We ran r²SCAN+rVV10 on trigonal Li<sub>6</sub>TlLa<sub>3</sub>Te<sub>8</sub> (space group P-3m1, no. 164) and found that its mean atomic volume is 30.6 Å³/atom. When Hf2Si (space group I4/mcm) is calculated with DFT-r2SCAN, the mean atomic volume is 18.5 Å³/atom. We ran DFT-r2SCAN on hexagonal AuTi<sub>3</sub>N<sub>2</sub> (space group P6<sub>3</sub>/mmc, no. 194) and found that its mean atomic volume is 12.1 Å³/atom. When orthorhombic strontium calcium orthosilicate (space group Pnma, no. 62) is calculated with DFT-r2SCAN, the mean atomic volume is 14.7 Å³/atom. As measured, SrCaSiO4 (Pna21) has a volume of 13.21 Å³/atom (diffraction). We ran r²SCAN+rVV10 on orthorhombic CsVO<sub>2</sub>Cl<sub>2</sub> (space group Pnma, no. 62) and found that its mean atomic volume is 24.0 Å³/atom. When tetragonal YPt<sub>2</sub>GaSi (space group P4/nmm, no. 129) is calculated with DFT-r2SCAN, the mean atomic volume is 17.7 Å³/atom. We ran DFT-r2SCAN on tetragonal Hf<sub>18</sub>Si<sub>19</sub> (space group P-4m2, no. 115) and found that its mean atomic volume is 17.0 Å³/atom. When tetragonal Ge<sub>2</sub>Si (space group P4<sub>2</sub>/ncm, no. 138) is calculated with r²SCAN+rVV10, the mean atomic volume is 22.4 Å³/atom. When GaAlN2 (space group Pna21) is calculated with r²SCAN+rVV10, the mean atomic volume is 10.8 Å³/atom. We ran DFT-r2SCAN on CaYO2 (space group R-3m) and found that its mean atomic volume is 13.7 Å³/atom. We ran DFT (LDA) on orthorhombic Rb<sub>2</sub>Te<sub>3</sub> (space group Immm, no. 71) and found that its mean atomic volume is 36.5 Å³/atom. In experiments on Rb2Te3 (Pnma), the volume is 40.83 Å³/atom (diffraction). When La2Ni2Se (space group R-3m) is calculated with DFT-r2SCAN, the mean atomic volume is 23.2 Å³/atom. When CuIn2AsTe2 (space group I-4m2) is calculated with r²SCAN+rVV10, the mean atomic volume is 29.3 Å³/atom. When tetragonal TaNi<sub>2</sub>Pt (space group I4/mmm, no. 139) is calculated with DFT-r2SCAN, the mean atomic volume is 13.3 Å³/atom. We ran DFT-r2SCAN on cubic Fe<sub>6</sub>NiGaN (space group F-43m, no. 216) and found that its mean atomic volume is 11.3 Å³/atom. We ran DFT-r2SCAN on orthorhombic TiHg<sub>3</sub> (space group Cmcm, no. 63) and found that its mean atomic volume is 21.6 Å³/atom. We ran DFT-r2SCAN on tetragonal Pd<sub>4</sub>Zn<sub>3</sub>Al (space group P4/mmm, no. 123) and found that its mean atomic volume is 14.0 Å³/atom. We ran PBE0 on monoclinic SrCaW<sub>2</sub>O<sub>8</sub> (space group C2/m, no. 12) and found that its mean atomic volume is 18.1 Å³/atom. We ran DFT-r2SCAN on vasilite (Pd<sub>16</sub>S<sub>7</sub>) and found that its mean atomic volume is 15.8 Å³/atom. As measured, Pd16S7 (I-43m) has a volume of 15.48 Å³/atom (diffraction). We ran DFT-r2SCAN on orthorhombic ordered Mg<sub>0.5</sub>Zn<sub>0.5</sub>As<sub>2</sub> (space group F222, no. 22) and found that its mean atomic volume is 22.8 Å³/atom. When NaSc30Se45 (space group C2/m) is calculated with DFT-r2SCAN, the mean atomic volume is 25.0 Å³/atom. We ran DFT-PBEsol on orthorhombic KNb<sub>2</sub>O<sub>4</sub> (space group Pmmn, no. 59) and found that its mean atomic volume is 14.3 Å³/atom. We ran DFT-r2SCAN on cubic Pb<sub>3</sub>Y<sub>4</sub>F<sub>18</sub> (space group I-43m, no. 217) and found that its mean atomic volume is 13.3 Å³/atom. When trigonal ZrCu<sub>2</sub>As<sub>2</sub> (space group P-3m1, no. 164) is calculated with r²SCAN+rVV10, the mean atomic volume is 16.9 Å³/atom. We ran DFT-r2SCAN on orthorhombic Mo<sub>2</sub>GaN (space group Cmcm, no. 63) and found that its mean atomic volume is 12.6 Å³/atom. We ran DFT-PBEsol on monoclinic potassium metaniobate (space group C2/c, no. 15) and found that its mean atomic volume is 17.6 Å³/atom. Experiment gives KNbO3 (P4mm) a volume of 12.98 Å³/atom (diffraction). When Sr2CoRuO6 (space group P4/mbm) is calculated with DFT-r2SCAN, the mean atomic volume is 11.8 Å³/atom. We ran r²SCAN+rVV10 on tetragonal Ba<sub>2</sub>Th<sub>3</sub>As<sub>3</sub>S<sub>2</sub> (space group I4/mmm, no. 139) and found that its mean atomic volume is 28.5 Å³/atom. When triclinic Cs<sub>12</sub>TiSn<sub>3</sub>Te<sub>12</sub> (space group P1, no. 1) is calculated with HSEsol, the mean atomic volume is 45.4 Å³/atom. We ran DFT-r2SCAN on anti-Ruddlesden-Popper Ca<sub>4</sub>P<sub>2</sub>O and found that its mean atomic volume is 21.6 Å³/atom. We ran r²SCAN+U on tetragonal La<sub>4</sub>V<sub>3</sub>SiO<sub>16</sub> (space group P-4m2, no. 115) and found that its mean atomic volume is 15.1 Å³/atom. We ran DFT-r2SCAN on Ti2Ge2Nb2N3 (space group P-3m1) and found that its mean atomic volume is 12.2 Å³/atom.